formula; symmetry; case; method; remark; result; lab value
Mg2PbSr; #123; -; DFT-PBEsol; -; formation energy from the elements -0.1 eV per atom; -
CaCuP; #194; -1.5% uniaxial strain along [0001]; revTPSS; -; N(E) within ~0.2 eV of EF 0.137 states/eV per atom; -
Ge3Si12Sn; #160; -; PET-MAD-S 1.6 (machine-learned potential); -; formation energy from the elements 0.0 eV per atom; -
N5Nb4Ta; #166; -; PET-OMAD-S (machine-learned potential); -; lowest zone-centre optic mode frequency (negative when imaginary) 83.41 cm-1; -
AlBP2; #51; -; PET-OMat-S (machine-learned potential); doubtful: it includes the strain energy of another functional's geometry; formation energy from the elements 0.2 eV per atom; -
CrSi2-type Ge2Ta; -; +1.5% biaxial strain in the (0001) plane; CHGNet 0.3.0 (machine-learned potential); -; volume per atom 17 Å³ per atom; unstrained Ge2Ta (P6222): volume 15.79 Å³/atom (diffraction)
Bi3Eu; #123; +0.75% biaxial strain in the (001) plane; AM05+U; -; net spin moment 0.0 μB per atom; -
Ga3InSb4; #215; -2.25% biaxial strain in the (111) plane; DFT-PBE; -; "a-axis length 6.245 angstrom; density ρ 5.535 g/cm³; mean nearest-neighbour distance 2.682 angstrom; d_min(In–first shell) 2.786 angstrom; maximum first-shell In–neighbour separation r_max 2.807 angstrom; ε⊥ (normal to the (111) plane) 1.203 %"; -
O3ScY; #156; at 10 GPa; B3PW91; -; calculated band-gap energy 5.8 eV; O3ScY (phase not stated): band gap 5.8 eV (film, co-sputtered on Ge)
R8 Si; R-3; -; MACE-MPA-0 (machine-learned potential); doubtful: this method may have relaxed the cell to another structure than the given one; "G_VRH 49.93 GPa; E_Hill 119.9 GPa; energy relative to the diamond cubic phase 139.6 meV atom⁻¹; ν_VRH 0.201; empirical Vickers hardness estimate 7.540 GPa; longitudinal wave velocity of the polycrystalline aggregate 7.256 km/s"; "Si (Fd-3m): shear modulus 64 GPa (300 K), Young's modulus 179 GPa, microindentation hardness 11.27 GPa, longitudinal speed of sound 8429 m/s; Si (diamond, Fd-3m): Poisson's ratio 0.27 (single crystal, 300 K)"
BiSbTe3; Cc; at 1 GPa; DFT-PBEsol; doubtful: the gap is so narrow that the bands may be crossed or inverted; calculated band-gap energy 0.1 eV; -
rock-salt HfC; Fm-3m; -1% biaxial strain in the (001) plane; DFT-PBEsol; -; "N(E) within ~0.2 eV of EF 0.146 states/eV per atom; E_strain 4.830 meV atom⁻¹; average in-plane normal stress (+ tensile, − compressive) -6.481 GPa"; -